First-principles data

| Compound | Space group | Case | measured | Theory | Remark | Result |
|---|---|---|---|---|---|---|
| Ga2PSb | - | (010)-cut slab, about 7 Å thick ({11-20} on the underlying hexagonal axes), with In for the outermost Ga | - | DFT (PBEsol) | - | work function φ 4.31 eV |
| InAl3Te4 | No. 186 | substitutional bismuth on the tellurium site (BiTe) (site 1 of 4), 1 in 24 | - | HSE06+D3(BJ) | doubtful | calculated max. energy gap near E_F 0.678 eV; net magnetic moment of the simulation cell (spin only) 0.500 μB; max. atomic spin moment m_s 0.132 μB |
| Li2SiO3 | Cmc21 | - | a = 9.36, b = 5.395, c = 4.675 Å (diffraction, on the paper's own axes) | DFT (PBEsol) | - | cell parameter a 9.391 angstrom; unit-cell edge length b 5.382 angstrom; lattice constant c 4.666 angstrom |
| Sr2Rh3Sn | No. 166 | substitutional bismuth on the tin site (BiSn), 1 in 4 | - | DFT (PBEsol) | - | substitution energy 0.57 eV |
| Mg2HgZnTe4 | P3m1 | (11-20) surface, 6.7 Å film | - | HSEsol | - | calculated band-gap energy 2.58 eV |
| cubic potassium hexafluorosilicate | - | - | a = 8.19 Å (J1_1 (K2PtCl6 type), diffraction), density = 2.665 g/cm³ (hieratite, synthetic) | DFT (PBEsol) | - | cell parameter a 8.072 angstrom; volumetric mass density 2.782 g/cc; mean nearest-neighbour (NN) spacing 1.964 angstrom; average distance from K to its 12 nearest neighbors 2.871 angstrom |
| Mg5Rh6Bi | No. 65 | - | - | PET-OMAD-S (machine-learned potential) | - | lowest ω_opt(Γ) (< 0 if imaginary) 84.90 cm^-1 |
| (001)-oriented Pd6Al5 surface | No. 71 | 6.4 Å film | - | r2SCAN+rVV10+SOC | - | calculated band-gap energy 0.00 eV |
| NaAuPbTe2 | No. 2 | substitutional scandium on the lead site (ScPb), 1 in 6 | - | HSE06 hybrid DFT | - | calculated max. energy gap near E_F 1.328 eV; calculated energy gap between occupied and unoccupied states 0.000 eV |
| (10-10)-oriented BaNi2Ge surface | No. 194 | 10.7 Å film | - | HSE06 hybrid DFT | doubtful | electronic DOS in a window of about ±0.2 eV centered on the Fermi energy 0.461 states/eV per atom |
| cesium bromide | - | (10-10)-cut slab, about 13 Å thick, with Rb for the outermost Cs | - | r2SCAN meta-GGA | - | ionisation energy 5.36 eV |
| Ga3TeSeS | - | Al substituting for Ga (next to 1 Ga, 1 S and 2 Te) in a sheet, 5.56% Al | - | DFT (PBEsol) | doubtful | ionisation energy 5.22 eV |
| yttrium niobate | No. 13 | - | - | r2SCAN meta-GGA | - | formation energy from the elements -3.47 eV per atom |
| (001)-oriented U2RhC2 surface | No. 139 | 12.3 Å film | - | optB86b-vdW | - | electronic DOS in a window of about ±0.2 eV centered on the Fermi energy 1.671 states/eV per atom; spin polarization near E_F 60.23 %; max. atomic spin moment m_s 1.225 μB |
| Sn2Ge5Si | No. 6 | - | - | DFT-LDA | - | electronic DOS in a window of about ±0.4 eV centered on the Fermi energy 0.064 states/eV per atom |
| K2NaMnCl6 | No. 87 | - | - | DFT (PBEsol) | - | max. atomic spin moment m_s 3.548 μB |